DFT results

MN12-SX predicts that MgZr2Mo (space group P4/mmm) (+2.25% uniaxial strain along [001]) has a calculated Eg of 0.00 eV.

TASK predicts that Pb₂TiSiO₆ (space group P4/mmm, no. 123) has a calculated Eg of 1.57 eV.

HSE06 predicts that Hg₄SnSe₂Te₃ (space group R3m, no. 160) has a calculated Eg of 0.00 eV.

r2SCAN+D3(BJ) gives CdSbO₂F (space group P2₁/m, no. 11) (-2% uniaxial strain along [010]) a calculated Eg of 2.49 eV.

HSE06 predicts that MgLa4Ag2Zn (space group R-3m) (-0.5% uniaxial strain along [0001]) has a calculated Eg of 0.00 eV.

HSE06 gives Ag₇Ni (space group C2/m, no. 12) a calculated Eg of 0.00 eV.

PBEsol predicts that Li₂YbErF₈ (space group I-4, no. 82) (remark: 4f levels left out) has a calculated Eg of 0.74 eV.

optB88-vdW predicts that WSn₃S₅Se₃ (space group Cm, no. 8) has a calculated Eg of 0.00 eV.

HSE06 predicts that Ag₂UF₆ (space group P-62m, no. 189) has a calculated Eg of 3.04 eV.

HSE06+D3(BJ) gives InSe (space group P63/mmc) (started as wurtzite) a calculated Eg of 0.00 eV. Experimentally, InSe (R3m) has a band gap of 1.22 eV (modulated reflectance at room temperature).

AM05 gives YHf₂NbO₈ (space group I-4m2, no. 119) a calculated Eg of 2.74 eV.

HSE06 gives Cd₂TaN₃ (space group C2/m, no. 12) (+0.8% uniaxial strain along [100]) a calculated Eg of 2.19 eV.

LDA predicts that dicobalt carbide (space group Pbcn, no. 60) has a calculated Eg of 0.00 eV.

PBEsol gives Ta4Pd3Pt (space group Fmm2) a calculated Eg of 0.00 eV.

rSCAN gives W₂Mo₂Se₃Te₅ (space group P3m1, no. 156) (-4.5% biaxial strain in the (0001) plane) a calculated Eg of 0.49 eV.

M11 predicts that C₆H₈Cl₆Cu₂N₄ (space group P-1, no. 2) (-2.4% biaxial strain in the (001) plane, other dimensions held) (remark: not the ground state) has a calculated Eg of 8.06 eV.

PBEsol+DMFT gives FeBi₂F₈ (space group C2/m, no. 12) (+1.5% biaxial strain in the (001) plane, other dimensions held) a calculated Eg of 3.26 eV.

HSE06 predicts that Lu2C (space group R-3m) (on the lattice of Y2C) has a calculated Eg of 0.00 eV.

r2SCAN gives Hf₂TeSH₂Br₂ (space group Pm, no. 6) a calculated Eg of 1.84 eV.

HSE06+D3(BJ) predicts that VW₃Se₈ (space group Pmm2, no. 25) (-1.5% biaxial strain in the (010) plane) has a calculated Eg of 0.00 eV.

CAM-B3LYP predicts that SrCuSBr (space group P4/nmm, no. 129) has a calculated Eg of 4.47 eV.

HSE06 predicts that MgPtPd₂ (space group P4/mmm, no. 123) has a calculated Eg of 0.00 eV.

LAK gives LaPt₂Zn₂ (space group I4/mmm, no. 139) a calculated Eg of 0.00 eV.

PBEsol gives UReB₃ (space group P6₃/mmc, no. 194) (+3.6% biaxial strain in the (0001) plane, other dimensions held) a calculated Eg of 0.00 eV.